DFT-r2SCAN run on LaMg2TaO6 [P21] finished: density ρ = 6.54 g/cm^3, decomposition energy ΔEd (compound minus competing phases) = 78 meV per atom, cohesive energy per atom = 6.46 eV atom⁻¹
r2SCAN+U+rVV10 run on K2Fe2O(BO3)2 [P321] finished: atomic volume = 14.4 Å³ per atom [expt.: volume 14.46 Å³/atom (93 K, diffraction)]
DFT-r2SCAN run on Cu2Mg2O3 [Pmm2] finished: density ρ = 5.24 g/cm^3, decomposition energy ΔEd (compound minus competing phases) = 44 meV per atom, cohesive energy per atom = 4.69 eV atom⁻¹, electronic density of states at the Fermi level N(EF) = 0.07 per eV per atom
DFT-r2SCAN run on LaRuSiO5 [Pbam] finished: atomic volume = 11.6 Å³ per atom
G0W0@HSE06 with spin-orbit coupling run on Ca9Sn3O [P4/mmm], start: HSE06 finished: G0W0 class margin = 0.64 eV, E_inv (G0W0, negative for inverted bands) = 0.64 eV
DFT-r2SCAN run on V4Si [P42/m] finished: density ρ = 5.98 g/cm^3, decomposition energy ΔEd (compound minus competing phases) = 3 meV per atom, cohesive energy per atom = 5.09 eV atom⁻¹, electronic density of states at the Fermi level N(EF) = 1.32 per eV per atom
DFT-r2SCAN run on Al3OF7 [Pmn21] finished: density ρ = 3.66 g/cm^3, decomposition energy ΔEd (compound minus competing phases) = 76 meV per atom, cohesive energy per atom = 5.51 eV atom⁻¹
DFT-r2SCAN run on SrSc2IrO6 [R3] finished: ΔEf = -2.77 eV atom⁻¹
r2SCAN+U run on Na3CoO4 [Pmn21] finished: ΔEf = -1.29 eV atom⁻¹
DFT-r2SCAN run on Sn2Sb2O5 [C2221] finished: density ρ = 6.40 g/cm^3, decomposition energy ΔEd (compound minus competing phases) = 45 meV per atom, cohesive energy per atom = 4.33 eV atom⁻¹, electronic density of states at the Fermi level N(EF) = 0.02 per eV per atom
r2SCAN+rVV10 run on ZnSbCl7 [C2/c] finished: magnetic moment per atom = 0.00 Bohr magnetons per atom
r2SCANh run on BeGa2S4 [I-4] finished: magnetic moment per atom = 0.00 Bohr magnetons per atom
r2SCAN+U run on Al2VO4 [Pmmn] finished: density ρ = 4.18 g/cm^3, decomposition energy ΔEd (compound minus competing phases) = 41 meV per atom
DFT-HSE06 run on MgF2 [Cmce] finished: theoretical band gap Eg = 9.19 eV [expt.: MgF2 (P42/mnm): band gap 12.4 eV (reflectance)]
r2SCAN+U run on Cs23Ba3GdNi4F48 [P1] finished: atomic volume = 22.6 Å³ per atom
DFT-r2SCAN run on YInW2N6 [P31m] finished: atomic volume = 12.8 Å³ per atom
AFQMC on cohesion (against r2SCAN) run on CuGa2PN4 [I-42m] finished: AFQMC correction to E_coh = 0.07 eV atom⁻¹
DFT-r2SCAN run on CaMg7Si4 [P-43m] finished: magnetic moment per atom = 0.00 Bohr magnetons per atom
DFT-r2SCAN run on CsFeMoO5 [Pnma] finished: largest atom-resolved magnetic moment = 3.48 Bohr magnetons, magnetic polarization J = 0.00 T, ferromagnetic stabilization energy relative to the lowest competing magnetic order = -347 meV per magnetic atom
DFT-r2SCAN run on GaAl3O6 [Pc] finished: magnetic moment per atom = 0.00 Bohr magnetons per atom
r2SCAN+U run on MnRhZrO5 [P21/c] finished: atomic volume = 11.0 Å³ per atom
DFT (HSE06) run on Cu2NiO4 [C2/c] finished: energy gap Eg of the HSE06 starting point for one-shot GW = 1.52 eV
r2SCAN+rVV10 run on MgV2Se4 [I-4m2] finished: ΔEf = -1.06 eV atom⁻¹
PBEsol+DMFT at 600 K run on rock-salt CoO [Fm-3m], double counting: following, kelvin: 600 finished: magnetic-ion contribution to the states at the poorer edge of the DMFT gap (0 if there is no gap or a wide band sets it) = 0.00 %
DFT-r2SCAN run on V4MnFe2 [P4/mmm] finished: ΔEf = -0.09 eV atom⁻¹
PET-MAD, harmonic, on a structure that the potential relaxed and DFT didn't run on PtAu2MoO6 [P2/c] finished: frequency of the softest zone-centre optic mode with a machine-learning interatomic potential (negative when imaginary) = 31 cm⁻¹, highest zone-centre mode wavenumber from an ML force field neglecting LO/TO splitting = 898 cm⁻¹, minimum phonon frequency over cell-doubling q-points with a machine-learned interatomic potential (negative values denote imaginary frequencies) = 16 cm⁻¹, largest imaginary phonon frequency from a machine-learning potential (given as negative, 0 if none) = 0 cm⁻¹, maximum phonon frequency (machine-learning potential) = 909 cm⁻¹, average phonon frequency from a machine-learning interatomic potential = 346 cm⁻¹
DFT-r2SCAN run on FeRuAl2 [P4/mmm] finished: atomic volume = 13.1 Å³ per atom
DFT-r2SCAN run on ZrMnBe2B2 [P-3m1] finished: ΔEf = -0.43 eV atom⁻¹
DFT-r2SCAN run on VMn2 [P-3m1] finished: incompressibility = 94 GPa
DFT-r2SCAN run on Sc2Fe2CoRu [C2/m] finished: incompressibility = 140 GPa
r2SCAN+U run on MgNiCo3O8 [R-3m] finished: elastic shear modulus = 63 GPa, elastic modulus (E) = 159 GPa
r2SCAN with spin-orbit coupling in second variation run on Mn5Ir3 [Cmmm] finished: r2SCAN orbital moment on the atom with the largest magnetic moment = 0.033 Bohr magnetons